Calculated properties

GdYP2 (space group R-3m), -1.2% biaxial strain in the (0001) plane; DFT (PBEsol); net spin moment 1.74 Bohr magnetons per atom
C4OSn5 (space group Immm), +3% (001) biaxial strain; DFT (r2SCAN); unit-cell parameter a 3.525 Å; unit cell dimension b 4.848 Å; lattice constant c 16.97 Å; ρ 7.534 g cm⁻³; mean nearest-neighbour distance 2.381 Å; minimum first-shell distance around C 2.350 Å
O3W (space group P-42_1m), ε_[001] = -1.6%, uniaxial; DFT (r2SCAN) (remark: doubtful); directionally averaged hole effective mass (harmonic mean) 1.713 mₑ
CsHI2 (space group I4/mcm); r2SCAN+SOC; effective mass of electrons 0.68 mₑ
NiAu2CuSn2 (space group Immm); DFT (PBEsol); density of states N(E) averaged over approximately EF ± 0.2 eV 0.428 states/eV per atom
AlC6Si5Zr12 (space group P-62m), cell parameters taken from Nb12AlSi5C6; DFT (PBEsol); density of states N(E) averaged over approximately EF ± 0.4 eV 0.323 states/eV per atom
CrMoRu6 (space group P-6m2); DFT (PBEsol); volume 13.3 Å³/atom
Rb2Sn3Te5 (space group C2/m); DFT (PBEsol); calculated band gap 0.00 eV
PbSrTi2O6 (space group P4/mmm), at 6 GPa; PBEsol0; calculated band gap 3.91 eV; vs measured: Pb0.5Sr0.5TiO3 (alloy): optical gap 3.55 eV (film)
BiCuSn (space group P-43m); PET-OMat-S (machine-learned potential); lowest zone-center optical phonon frequency (negative if imaginary) 37.11 1/cm
CdHg2ZnTe4 (space group I-4), +0.8% biaxial strain in the (001) plane; Stillinger-Weber (force field); elastic strain energy 0.730 meV atom⁻¹; average in-plane normal stress (+ tensile, − compressive) 0.451 GPa
Hf5O2Zr (space group C2); DFT (r2SCAN); volume 17.2 Å³/atom
F4KSb (space group C2); SevenNet-0 (machine-learned potential); enthalpy of formation -2.54 eV per atom
Ba2Ni3P3 (space group Immm); DFT (PBEsol); density of states N(E) averaged over approximately EF ± 0.4 eV 0.703 states/eV per atom; spin polarisation in the vicinity of the Fermi level -2.37 %
C12H18Cd2Cl4N6Se2 (space group P-1); OFR2 (remark: doubtful); effective mass of electrons 3.25 mₑ
As2Nb (space group C2/m), -3% (100) biaxial strain; hybrid DFT (HSE06); calculated band gap 0.00 eV; vs measured: unstrained As2Nb (C2/m): band gap 0 eV (a metal, no gap)
Co5Sb5V4 (space group I-4); DFT (r2SCAN); enthalpy of formation -0.26 eV per atom
Ag8Li (space group P-3m1), ε_[0001] = -2.25%, uniaxial; DFT (r2SCAN); unit-cell parameter a 2.924 Å; lattice constant c 20.52 Å; ρ 9.511 g cm⁻³; mean nearest-neighbour distance 2.815 Å; minimum first-shell distance around Ag 2.726 Å; d_max from Ag to its first coordination shell 2.924 Å
Ga2Mg2O5 (space group P6_3/mmc); HSE06+BSE; median optical excitation energy 8.444 eV
O5Sr4Zn (space group I4/m); rigid-ion Morse (force field); single-crystal elastic constant C44 33.19 GPa; Poisson's ratio (Voigt–Reuss–Hill average) 0.266; longitudinal wave speed cL in a polycrystal 5.159 km s⁻¹; transverse elastic wave velocity in the polycrystal 2.914 km s⁻¹; Debye temperature (elastic) 387.0 K
AsHfSbTi (space group P6_3mc); DFT (PBEsol); density of states N(E) averaged over approximately EF ± 0.4 eV 0.658 states/eV per atom
O3SnZr (space group Amm2), (010)-plane biaxial strain: +1%, cell clamped out of plane; LMBJ; effective mass of electrons 0.44 mₑ
C2N2S (space group Cmce); HSE06+D3 (remark: doubtful: two programs disagree under rVV10); lattice constant c 12.97 Å
Sr2Hg2InGa5 (space group C2); hybrid DFT (HSE06); enthalpy of formation -0.40 eV per atom